With r²SCAN+U, we obtain for manganese(IV) oxide (MnO2) (space group P4_2/m, No. 84) a Curie Weiss temperature of 35 K and a fastest magnon speed of 3.1 km/s. Measurements on MnO2 (phase not stated) find a Curie-Weiss temperature of -480 K.
Calculations on PdPt4Sb2 (space group P4/mmm, No. 123) with DFT (r2SCAN) yield a field gradient Vzz (Pt) of 12.6 ×10²¹ V/m² and a field gradient's asymmetry (Pt) of 0.28.
Calculations on C8H4CuN4NiS4 (space group P4_2/mmc, No. 131) (at 300 K) with r²SCAN+rVV10 yield a lattice thermal conductivity of 1.3 W/(m K), an isotopically pure lattice thermal conductivity of 1.3 W/(m K), a lattice thermal conductivity in 100 nm grains of 1.2 W/(m K), a lattice thermal diffusivity of 1.0 mm²/s and a heat capacity weighted anharmonic linewidth percent of frequency of 2.2.
Calculations on Ga2MoO6 (space group P4_2/mnm, No. 136) with HSE06 + SOC yield a undoped Seebeck coefficient (c, 900 K) of -922 μV/K.
Calculations on the 197Au Mössbauer spectrum of CoAuSnSe3 (space group Cmcm, No. 63) with DFT (r2SCAN) yield a quadrupole splitting (Au) of -3.45 mm/s, a field gradient Vzz (Au) of -32.5 ×10²¹ V/m² and a field gradient's asymmetry (Au) of 0.07.
Calculations on Nb on Ti's site in ZrTiO4 (space group P2/c) with r²SCAN with HSE06 band edges (remark: further charges may be stable) yield a classical barrier to nonradiative capture (hole capture at charge 0) of 4.67 eV.
Calculations on Cr_Hf in ordered Hf0.5Ti0.5O2 (space group P2/c, No. 13) (in the growth that favours it most) with r²SCAN with HSE06 band edges (remark: further charges may be stable) yield a formation energy with Fermi level at valence band top (charge +2) of -1.16 eV, a formation energy with Fermi level at valence band top (charge +1) of 0.17 eV, a formation energy with Fermi level at valence band top (charge 0) of 1.67 eV, a formation energy with Fermi level at valence band top (charge -1) of 3.49 eV and a formation energy with Fermi level at valence band top (charge -2) of 7.62 eV.
With DFT (r2SCAN), we obtain for BeZnSn2As4 (space group I-4) a hole polaron mass of 0.29 m_e.
Calculations on electrons in SrBr2 (space group Pnma) with r²SCAN + SOC yield a highest power factor over relaxation time (300 K) of 12 ×10¹⁰ W/(m K² s), a highest power factor over relaxation time (600 K) of 28 ×10¹⁰ W/(m K² s) and a highest power factor over relaxation time (900 K) of 40 ×10¹⁰ W/(m K² s).
Calculations on YCu7O12 (space group Im-3, No. 204) (at 600 K) with DFT (r2SCAN) yield a four phonon percent of heat carrying phonons scattering of 9 and a tunnelling percent of conductivity of 12.
With r²SCAN+rVV10, we obtain for Ba2PtBi5 (space group I4mm) a field gradient Vzz (Pt) of 11.9 ×10²¹ V/m² and a field gradient's asymmetry (Pt) of 0.00.
With r²SCAN + SOC, we obtain for MnZrSe4 (space group C2/m, No. 12) an orbital moments (spins along b, Zr) of 0.005 μB, an orbital moments (spins along [1 0 −0.28], Mn) of 0.036 μB and an orbital moments (spins along [1 0 −0.28], Zr) of 0.003 μB.
With DFT (r2SCAN), we obtain for SrIrSn2 (space group P2_1/m, No. 11) a field gradient Vzz (Ir) of 4.13 ×10²¹ V/m² and a field gradient's asymmetry (Ir) of 0.85.
With DFT (r2SCAN), we obtain for the 197Au Mössbauer spectrum of Sr3Au6Ge2Si (space group P-3m1) a quadrupole splitting (Au) of -3.72 mm/s, a field gradient Vzz (Au) of -35.1 ×10²¹ V/m² and a field gradient's asymmetry (Au) of 0.03.
Calculations on CoPd5Cu4 (space group P4/mmm, No. 123) with r²SCAN + SOC yield a magnetic anisotropy constant of 1.72 MJ/m³, a magnetic anisotropy energy of 1.4 meV per magnetic atom, a magnetic anisotropy field of 18 T, a magnetic hardness parameter of 6.07 and a bound on the energy product of 12 kJ/m³.
With HSE06 + SOC, we obtain for holes in ZnAl4O7 (space group C2/c, No. 15) (remark: The holes are so heavy that they may hop rather than move in bands, which the calculation assumes) a Seebeck coefficient at 900 K (doping 1e+21 per cm³) of 273 μV/K.
Calculations on AgGe2As3 (space group Cc, No. 9) with DFT (r2SCAN) yield a rms displacement at 298 K (Ag, a) of 0.129 Å, a rms displacement at 298 K (Ag, b) of 0.135 Å, a rms displacement at 298 K (Ag, c) of 0.139 Å, a rms displacement at 298 K (Ge, a) of 0.099 Å, a rms displacement at 298 K (Ge, b) of 0.098 Å and a rms displacement at 298 K (Ge, c) of 0.099 Å.
With DFT (r2SCAN), we obtain for the 193Ir Mössbauer spectrum of YNi2IrB (space group P4/mmm, No. 123) a quadrupole splitting (Ir) of -4.03 mm/s, a field gradient Vzz (Ir) of -26.2 ×10²¹ V/m² and a field gradient's asymmetry (Ir) of 0.00.
With DFT (r2SCAN), we obtain for SmMoO4Cl (space group C2/m, No. 12) a rms displacement along one axis at 0 K (Sm) of 0.033 Å, a rms displacement along one axis at 0 K (Mo) of 0.035 Å, a rms displacement along one axis at 0 K (O) of 0.066 Å and a rms displacement along one axis at 0 K (Cl) of 0.064 Å.
Calculations on Ba2(C3O3N3)(OCN) (space group P-1) (at 300 K) with DFT (r2SCAN) yield a frequency below which heat is carried in 100 nm grains (90%) of 138 cm-1.
Calculations on electrons in Ge4As2Te7 (space group R-3m, No. 166) with r²SCAN + SOC (remark: The undoped crystal's own electrons and holes change the coefficient by 10 μV/K or more up to 10¹⁹ per cm³ at 300 K, up to 10²⁰ at 600 K and up to 10²⁰ at 900 K, and the second set's often at heavier doping and lower temperature too. Those values, of which some even have their sign reversed, hang on the gap, and on giving electrons and holes the same relaxation time. r2SCAN can close a real gap) yield a Seebeck coefficient at 300 K (doping 1e+18 per cm³) of 18 μV/K.
Calculations on the 197Au Mössbauer spectrum of La2Cu3Au (space group Fmmm, No. 69) with DFT (r2SCAN) yield a quadrupole splitting (Au) of 3.24 mm/s, a field gradient Vzz (Au) of 30.5 ×10²¹ V/m² and a field gradient's asymmetry (Au) of 0.03.
Calculations on the 189Os Mössbauer spectrum of Bi5Os2O12 (space group C2/m, No. 12) with DFT (r2SCAN) yield a quadrupole coupling (Os) of 21.27 mm/s, a field gradient Vzz (Os) of 29.9 ×10²¹ V/m² and a field gradient's asymmetry (Os) of 0.92.
Calculations on SrFeAgP (space group P4/nmm, No. 129) with r²SCAN + SOC yield an orbital moments (spins along [1 −1 0], Fe) of 0.060 μB and an orbital moments (spins along c, Fe) of 0.052 μB.
Calculations on Fe5Sb4 (space group Imm2, No. 44) with DFT (r2SCAN) yield a log moment slope with log volume of 0.82.
With r²SCAN + SOC, we obtain for Fe4NiPd15 (space group P4/mmm, No. 123) a magnetic anisotropy constant of -0.38 MJ/m³ and a magnetic anisotropy energy of -0.13 meV per magnetic atom.
Calculations on holes in CaZnOS (space group P63mc) with HSE06 + SOC yield a Seebeck coefficient at 900 K (doping 1e+18 per cm³) of 714 μV/K, a Seebeck coefficient at 900 K (doping 1e+19 per cm³) of 516 μV/K, a Seebeck coefficient at 900 K (doping 1e+20 per cm³) of 321 μV/K and a Seebeck coefficient at 900 K (doping 1e+21 per cm³) of 143 μV/K.
Calculations on alpha-cristobalite aluminum orthophosphate with DFT (r2SCAN) yield a rms displacement along one axis at 0 K (Al) of 0.048 Å, a rms displacement along one axis at 0 K (P) of 0.044 Å and a rms displacement along one axis at 0 K (O) of 0.066 Å.
With r²SCAN + SOC, we obtain for NiRh4CuGa2 (space group P4/mmm) an orbital moments (spins along c, Rh) of 0.020 μB and an orbital moments (spins along a, Rh) of 0.021 μB.
Calculations on electrons in CaS3O10 (space group P2_1/c, No. 14) with HSE06 + SOC yield a Seebeck coefficient at 300 K (doping 1e+21 per cm³) of 2 μV/K.
With GW (G₀W₀@r²SCAN), we obtain for B1 silver(I) bromide a calculated band gap of 2.60 eV. Experimentally, it has a band gap of 2.5 eV (powder, UV-vis diffuse reflectance).
Calculations on Co86Y14 metallic glass (at.%) with DFT (r2SCAN) (remark: a learned potential made the glass; the density missed its lab check) yield a mean coordination by solid-angle shells of 12.185 and a mean bond length by solid-angle shells of 2.658 Å.